antiperovskite Sc3PbB: theory against experiment

Lattice constant a
- calculated, DFT (PBEsol): 4.63 Å
- calculated, DFT (PBE): 4.684 Å
- calculated, DFT (r2SCAN): 4.671 Å
- expt.: 4.622 Å (diffraction)

Volume
- calculated, MACE-MPA-0 (machine-learned potential): 20.59 Å³/atom
- calculated, PET-OMat-S (machine-learned potential): 20.55 Å³/atom
- calculated, MS2: 20.51 Å³/atom
- calculated, DFT (r2SCAN): 20.38 Å³/atom
- calculated, r²SCAN+rVV10: 20.19 Å³/atom
- calculated, DFT-LDA: 19.09 Å³/atom
- calculated, PET-MAD-S 1.6 (machine-learned potential): 20.39 Å³/atom
- calculated, LAK: 21.19 Å³/atom
- calculated, rSCAN: 20.46 Å³/atom
- calculated, DFT (PBEsol): 19.86 Å³/atom
- calculated, revTPSS: 20.22 Å³/atom
- calculated, BLYP: 21.32 Å³/atom
- calculated, PET-OMAD-S (machine-learned potential): 19.83 Å³/atom
- calculated, DFT (PBE): 20.55 Å³/atom
- expt.: 19.75 Å³/atom (diffraction)